Calculated properties

- orthorhombic Al<sub>2</sub>InAs<sub>3</sub> (Imm2): HSE06@PBE calculated energy gap 1.82 eV
- LuYAl2O6 (P-3m1), on the lattice of LaYAl2O6: GGA-PBE calculated energy gap 2.94 eV
- rhombohedral Bi<sub>2</sub>SnPb (R3m): r2SCAN+D3(BJ) calculated energy gap 0.00 eV
- InGa3S4 (P3m1): GW (G0W0 from PBE) calculated energy gap 2.21 eV
- tetragonal PbAgAs (P4<sub>2</sub>/mmc): HSE calculated energy gap 0.00 eV
- tetragonal GaLiO<sub>2</sub> (P4mm): HSE calculated energy gap 1.47 eV; vs experiment: GaLiO2 (Pna21): band gap = 5.6 eV (powder, optical band gap)
- SrCa (Pm-3m): GGA-PBEsol calculated energy gap 0.00 eV
- La4CuInO8 (C2/m): r2SCANh calculated energy gap 1.23 eV
- tetragonal ZnSnO<sub>2</sub> (P4mm), external pressure of 4.5 GPa: GLLB-SC calculated energy gap 1.81 eV
- rhombohedral MoTeSe (R3m), +3% equibiaxial strain in (0001): optB88-vdW calculated energy gap 0.31 eV
- tetragonal WSnO<sub>5</sub> (I4mm), external pressure of 15 GPa: HSE06@PBE calculated energy gap 3.32 eV
- cubic FeMgPbH<sub>6</sub> (F-43m): HSEsol calculated energy gap 2.41 eV
- trigonal TiZrHfN<sub>3</sub> (P3m1), +1.2% equibiaxial strain in (0001): GGA-PBEsol calculated energy gap 0.00 eV
- ZrSi (Cmmm): rSCAN calculated energy gap 0.00 eV; vs experiment: ZrSi (B27, Pnma): band gap = 0 eV (metallic, no gap)
- HfSi3C4 (P3m1): PBE0@PBE calculated energy gap 2.25 eV
- rhombohedral Sc<sub>2</sub>PbB<sub>2</sub>O<sub>7</sub> (R32), uniaxially strained by -2% along [0001]: GGA-PBE calculated energy gap 4.12 eV
- orthorhombic ScKBr<sub>4</sub> (Cmmm), [001]–[100] shear strain: +3%: PBE0 calculated energy gap 4.52 eV
- hexagonal Mo<sub>3</sub>WSe<sub>8</sub> (P-6m2): PBE0 calculated energy gap 1.85 eV
- tetragonal PdCoPtMn (P4mm): vdW-DF-C09 (remark: not the ground state) calculated energy gap 0.00 eV
- rhombohedral GeS (R3m): GW (G0W0 from PBE) calculated energy gap 0.59 eV; vs experiment: GeS (orthorhombic layered, Pnma): band gap = 1.69 eV (80 K, optical absorption)
- tetragonal Sn<sub>2</sub>Cd<sub>2</sub>Se<sub>3</sub>S (I4/mmm), external pressure of 1 GPa: r²SCAN calculated energy gap 0.00 eV
- tetragonal TlSe: r²SCAN calculated energy gap 0.38 eV; vs experiment: band gap = 0.74 eV (298 K)
- rocksalt CsCl, uniaxial [111] strain of +1%, laterally clamped: GW (G0W0 from PBE) calculated energy gap 7.58 eV; vs experiment: unstrained CsCl (CsCl type, Pm-3m): band gap = 8.3 eV (mostly low-temperature values)
- rhombohedral WS<sub>2</sub>, external pressure of 3 GPa: HSE06@PBE calculated energy gap 1.15 eV; vs experiment: WS2 (3R, R3m) at ambient pressure: optical gap = 2.07 eV